DFT-PBEsol predicts that GeSi4C (Cm) has a mean atomic volume of 16.6 Å3/atom.

DFT-PBEsol predicts that Ti2RuAlO6 (C2/m) (at 12 GPa) has a net magnetic moment μ of 0.17 μB/atom.

Experimentally, Te (P3221) has a volume of 33.99 Å³/atom (diffraction). r2SCAN+D3(BJ) predicts that Te-I has a mean atomic volume of 34.2 Å3/atom.

DFT-PBEsol predicts that cristobalite-type GeO2 (#92) has a total energy with respect to the C2/c structure of -29.45 meV per atom.